First-principles data

Ga₃NO₃ [#166] was studied in HSE06@PBE, where its calculated band gap equals 3.07 eV.
In the lab, unstrained InN (P63mc) shows a band gap of 0.7 eV (photoluminescence). Within AM05, wurtzite InN [P63mc] (-1.5% uniaxial strain along [0001], other dimensions held) (remark: doubtful: the gap is so narrow that the bands may be crossed or inverted) is found to have a calculated band gap of 0.03 eV.
monoclinic TiO [C2/m] (-2% biaxial strain in the (001) plane) was studied in PBEsol+U, where its calculated band gap equals 0.00 eV.
Within HSE06@PBE, HfZr3O8 [C222] (+3% biaxial strain in the (100) plane, other dimensions held) is found to have a calculated band gap of 5.90 eV.
MgCdZnO₃ [#164] (P3̄m1-type order, 33% pairs of dissimilar atoms) was studied in GW (G0W0@PBEsol), where its calculated band gap equals 2.26 eV.
Within HSE06@PBE, YAl₄BN₆ [#156] is found to have a calculated band gap of 3.20 eV.
Within PBE0, MnS [R-3m] is found to have a calculated band gap of 3.58 eV.
ordered Ge₀.₇Si₀.₃ [#160] was studied in DFT (r2SCAN), where its calculated band gap equals 0.67 eV.
Within PBE0@PBE, ordered Mg₀.₅Cd₀.₅S [#156] (uniaxial strain ∥ [112̄0]: -1%) is found to have a calculated band gap of 3.66 eV.
InAu2N [P4/mmm] was studied in hybrid DFT (HSE06), where its calculated band gap equals 0.00 eV.
In₃Ag₅Se₄ [#8] was studied in mBJ, where its calculated band gap equals 0.00 eV.
Within GW (G0W0@PBEsol), sodium hexafluorogallate [#225] is found to have a calculated band gap of 9.74 eV.
Al2Ga6Te3Se3S2 [Pm] (at 4.5 GPa) was studied in PBE+D3, where its calculated band gap equals 0.53 eV.
In experiments on WTe2 (1T' monolayer, Pmn21), the band gap is 0.06 eV (monolayer, film, doped, ARPES). 2H-tungsten telluride was studied in GW (G0W0@PBE), where its calculated band gap equals 1.10 eV.
ScCu2InO4 [C2/m] (-4.5% biaxial strain in the (010) plane) was studied in LDA+U, where its calculated band gap equals 1.62 eV.
In experiments on In0.5Al0.5N (alloy, wurtzite, P63mc), the optical gap is 2.56 eV (film, sputtered on sapphire, degenerate n-type 10^20-10^21 cm-3, Burstein-Moss shifted). Within GW (G0W0@PBE), ordered In₀.₅Al₀.₅N [#156] (uniaxial strain ∥ [0001]: -0.75%) is found to have a calculated band gap of 1.79 eV.
As measured, unstrained CdSiO3 (P21/c) has a band gap of 5.1 eV (powder, 10 K, synchrotron UV-VUV luminescence excitation edge). cadmium metasilicate [#155] (fixed ZnSiO₃ cell) was studied in LDA+U, where its calculated band gap equals 2.62 eV.
RuCoIr₂Si₈ [#10] (fixed RuCoNi₂Si₈ cell) was studied in revPBE, where its calculated band gap equals 0.00 eV.
HfSeTe [#12] (under uniaxial strain of -1.5% in the [010] direction, other dimensions fixed) was studied in PBE+D3(BJ), where its calculated band gap equals 0.00 eV.
Within GW (G0W0@PBE), GeTiO3 [Amm2] is found to have a calculated band gap of 3.90 eV.
rubidium hexafluorobromate(V) [#148] (fixed CsBrF₆ cell) was studied in DFT-PBEsol, where its calculated band gap equals 4.03 eV.
In experiments on unstrained InGaO3 (β-Ga2O3 type, C2/m), the band gap is 3.3 eV (approximate). monoclinic InGaO₃ [#12] (biaxial ε∥ = +1.5%, (001) plane) was studied in DFT-PBEsol, where its calculated band gap equals 1.39 eV.
Experimentally, Si0.5Ge0.5 (alloy, amorphous) has an optical gap of 1.45 eV (film, hydrogenated a-Si,Ge:H, about 50 at.% Ge, glow discharge, Tauc plot). SiGe [Cm] was studied in optB88-vdW, where its calculated band gap equals 0.59 eV.
Within DFT-PBE, ZrTaNb₂N₄ [#25] (biaxial ε∥ = -1%, (001) plane) is found to have a calculated band gap of 0.00 eV.